Computed values

crystal; space group; system; measured; method; volume [Å³/atom]
SrAg2Al3; P6/mmm; -; -; r²SCAN; 20.2
cubic Laves phase TaCr2; -; +2.25% biaxial strain in the (111) plane; unstrained TaCr2 (P63/mmc): volume 14.11 Å³/atom (diffraction); HSE06; 13.8
Bi2OSe2; #36; -; -; vdW-DF2; 27.9
intermetallic LaAuGa6; #123; at 20 GPa; -; HSE12s; 16.8
BeCuGaSe3; Cm; -; -; PBEsol+D3(BJ); 19.4
Sr3VPO8; #160; at 5 GPa; -; vdW-DF-cx; 12.7
WSi5C6; P3m1; -; -; GFN1-xTB (tight binding); 11.7
intermetallic La2Ti4PdRh3; #38; -; -; r²SCAN; 20.1